Calculated properties

SbB$_{3}$N$_{4}$ (Pmm2) was studied in rev-vdW-DF2, where its atomic volume equals 13.3 Å^3/atom.
Fe$_{9}$CoPd$_{2}$ (P4/mmm) was studied in EAM (force field), where its atomic volume equals 12.1 Å^3/atom.
In the lab, GeSe (Pnma) shows a volume of 22.91 Å³/atom (diffraction). germanium selenide (GeSe) (F$\bar{4}$3m) was studied in DFT-PBEsol, where its atomic volume equals 30.2 Å^3/atom.
Within WC, WMoN$_{2}$ (P$\bar{3}$m1) ((10$\bar{1}$0) plane strained biaxially by +1.6%) is found to have an atomic volume of 10.2 Å^3/atom.
When unstrained SiO2 (Fd-3m) is measured, the volume is 15.04 Å³/atom (diffraction). Within non-SCC DFTB (tight binding), SiO2 (Fd-3m) (+1% biaxial strain in the (111) plane) is found to have an atomic volume of 16.4 Å^3/atom.
Within DFT-PBEsol, CaGa$_{2}$ (R$\bar{3}$m) is found to have an atomic volume of 24.2 Å^3/atom.
Measurements on ZrN (Fm-3m) find a volume of 11.99 Å³/atom (diffraction). Within MS2, B1 zirconium nitride is found to have an atomic volume of 12.0 Å^3/atom.
Al$_{3}$Sn (I4/mmm) was studied in DFT-r2SCAN (remark: doubtful: it relaxed to a cell whose proportions differ from the given one's by over 8%), where its atomic volume equals 18.8 Å^3/atom.
As measured, AgNbO3 (Pbcm) has a volume of 12.15 Å³/atom (292 K, diffraction). Within DFT-PBE, silver niobate (AgNbO$_{3}$) (Pm$\bar{3}$m) is found to have an atomic volume of 12.7 Å^3/atom.
NiWNb$_{2}$Mo$_{4}$ (P4/mmm) was studied in DFT-PBE, where its atomic volume equals 15.9 Å^3/atom.
Within PET-MAD-S 1.6 (machine-learned potential), Ba$_{2}$CaAs$_{2}$ (Cmc2$_{1}$) is found to have an atomic volume of 36.1 Å^3/atom.
Within DFT-PBE, Ga$_{8}$P$_{3}$As$_{2}$Sb$_{3}$ (Pm) ((100) plane strained biaxially by +2.4%) is found to have an atomic volume of 25.7 Å^3/atom.
Measurements on MgSiP2 (I-42d) find a volume of 20.65 Å³/atom (diffraction). Within PET-OMAD-S (machine-learned potential), MgSiP2 (R-3m) is found to have an atomic volume of 16.3 Å^3/atom.
In$_{2}$SeS (C2/m) was studied in r2SCAN+D3(BJ), where its atomic volume equals 28.0 Å^3/atom.
Within SevenNet-l3i5 (machine-learned potential), Li3Ag3I5Br (P3m1) is found to have an atomic volume of 27.7 Å^3/atom.
Within rev-vdW-DF2, InAl2BN4 (P3m1) is found to have an atomic volume of 13.9 Å^3/atom.
In the lab, TaCo2 (Fd-3m) shows a volume of 12.59 Å³/atom (diffraction). cubic Laves phase TaCo$_{2}$ was studied in DFT-PBE, where its atomic volume equals 12.7 Å^3/atom.
GeAs$_{2}$S$_{2}$Te$_{2}$ (Imm2) (pressurized to 2 GPa) was studied in DFT-PBEsol, where its atomic volume equals 22.9 Å^3/atom.
Within DFT-PBEsol, In2TlGaTe4 (I222) is found to have an atomic volume of 29.8 Å^3/atom.
Within BLYP, ScGaN$_{2}$ (P3m1) is found to have an atomic volume of 13.8 Å^3/atom.
ε-indium monoselenide was studied in PBE+D3(BJ), where its atomic volume equals 29.0 Å^3/atom.
Sn$_{7}$Ge (P$\bar{4}$3m) was studied in DFT-PBEsol (remark: doubtful), where its atomic volume equals 33.5 Å^3/atom.
Within DFT-PBE, AlBNSb (P3m1) (pressurized to 5 GPa) is found to have an atomic volume of 14.2 Å^3/atom.
In experiments on unstrained TiO2 (P42/mnm), the volume is 10.41 Å³/atom (diffraction). titanium dioxide(B) (C2/m) (uniaxial [010] strain of -2%) was studied in DFT-PBEsol, where its atomic volume equals 11.8 Å^3/atom.
Within DFT-r2SCAN, ZrTa$_{5}$C$_{6}$ (P$\bar{3}$m1) ((0001) plane strained biaxially by -1%) is found to have an atomic volume of 11.3 Å^3/atom.
Within DFT-r2SCAN, TiTaRu$_{2}$ (P4/mmm) (pressurized to 8 GPa) is found to have an atomic volume of 14.6 Å^3/atom.
Within PET-OMat-S (machine-learned potential), CoCuAl (P3m1) is found to have an atomic volume of 12.4 Å^3/atom.
Within DFT-r2SCAN, Y$_{4}$GaAlAs$_{6}$ (P3m1) is found to have an atomic volume of 29.9 Å^3/atom.
Within PET-MAD-S 1.6 (machine-learned potential), SnSiGe$_{2}$ (R3m) (uniaxial [0001] strain of +2.4%) is found to have an atomic volume of 25.4 Å^3/atom.
Within DFT-PBE, CaSm (R$\bar{3}$m) is found to have an atomic volume of 40.6 Å^3/atom.
Cr3Ge (Pm-3n) was studied in DFT-PBE, where its atomic volume equals 12.0 Å^3/atom.
Al$_{3}$Pt (Pm$\bar{3}$m) was studied in rSCAN, where its atomic volume equals 14.8 Å^3/atom.